According to r2SCAN meta-GGA, ordered In0.5Al0.5P0.5As0.5 (R3m) has a theoretical Eg (direct) of 1.724 eV.
According to M05, Al2 Mg1 Se4 (R-3m) (with the lattice vectors of MgAl2S4) has a theoretical Eg (direct) of 4.063 eV.
At the B1WC level, ordered Hf0.5Ti1.5GeC3 (P3m1) shows a theoretical Eg (direct) of 1.762 eV.
According to HSE06 hybrid DFT, ordered In0.75Ga0.25Se0.25S0.75 (Pm) (-3% equibiaxial strain in (001), other strain components zero) has a theoretical Eg (direct) of 2.582 eV, a strain energy Es of 7.087 meV per atom and a mean biaxial stress (tension positive) of -1.608 GPa.
When SnO2 (P42/mnm) is measured, the band gap is 3.6 eV (rutile, direct, low temperature). According to HSE06 hybrid DFT, rutile SnO2 (P42/mnm) has a theoretical Eg (direct) of 2.861 eV.
According to DFT-LDA, Br (P21/c) has a theoretical Eg (direct) of 1.006 eV.
At the r2SCAN meta-GGA level, GeSi7 (I-42m) shows a theoretical Eg (direct) of 0.881 eV.
According to HSE06 hybrid DFT, GaAlBAs3 (P3m1) (-1.5% biaxial strain in the (0001) plane) has a theoretical Eg (direct) of 1.168 eV.
According to HSE06 hybrid DFT, CuPt-ordered Ga0.5Al0.5As (at p = 2 GPa) has a theoretical Eg (direct) of 1.913 eV.
According to MN12-SX, O4 Tl3 V1 (Imm2) (under uniaxial strain of -0.75% in the [100] direction) has a theoretical Eg (direct) of 3.756 eV.
In the lab, unstrained PbO (P4/nmm) shows a smallest direct gap of 2.84 eV (300 K, optical absorption). According to HSE06 hybrid DFT, beta-PbO (+1% equibiaxial strain in (100), other strain components zero) has a theoretical Eg (direct) of 3.295 eV.
According to optB86b-vdW+U, Ba1 O8 Pd1 V2 (P-3) ((11-20) biaxial strain, ε = -1%) has a theoretical Eg (direct) of 1.935 eV.
According to DFT-LDA, ordered Ga0.5Al0.5Te0.125Se0.875 (P3m1) has a theoretical Eg (direct) of 0.851 eV.
At the GGA-PBEsol level, K1 Li2 Sb1 (R-3m) shows a theoretical Eg (direct) of 0.624 eV.
According to GLLB-SC, Ba6 Hf1 O8 (Fm-3m) has a theoretical Eg (direct) of 5.688 eV.
When unstrained V2O5 (Pmmn) is measured, the smallest direct gap is 2.3 eV (powder, diffuse reflectance). At the HSE06+D3(BJ) level, beta-V2O5 (P21/m) (+2.4% uniaxial strain along [100]) shows a theoretical Eg (direct) of 3.441 eV, a strain energy Es of 2.618 meV per atom and a uniaxial tensile stress (negative in compression) of 2.816 GPa.
According to HSE06 hybrid DFT, Au3 Br6 Cs1 Rb2 (C2/m) (with the lattice vectors of CsK2Au3Br6) has a theoretical Eg (direct) of 4.580 eV.
According to HSE06 hybrid DFT, ordered KMg0.5Cd0.5P (P-4m2) (with the lattice vectors of K2MgCdAs2) has a theoretical Eg (direct) of 1.540 eV.
According to HISS, Ag1 F6 K1 Si1 (P312) has a theoretical Eg (direct) of 6.371 eV.
According to HISS, O4 Si1 Ti1 (I41/a) (with the lattice vectors of ZrSiO4) has a theoretical Eg (direct) of 4.613 eV.
According to MGGAC, Cd3 Se1 Te5 Zn3 (P3m1) (under uniaxial strain of +2% in the [0001] direction) has a theoretical Eg (direct) of 1.374 eV.
At the HSE06 hybrid DFT level, ordered Mg0.5Cd0.5Se0.5S0.5 (Pmm2) ((001) biaxial strain, ε = -1.5%) shows a theoretical Eg (direct) of 1.906 eV, a strain energy Es of 4.132 meV per atom and a mean biaxial stress (tension positive) of -2.198 GPa.
At the HSE12s level, ordered Sn0.25Si0.75 (P3m1) shows a theoretical Eg (direct) of 0.610 eV.
According to DSH, Li1 Pt1 Sc1 Si1 (F-43m) (+2% equibiaxial strain in (001), other strain components zero) has a theoretical Eg (direct) of 1.718 eV.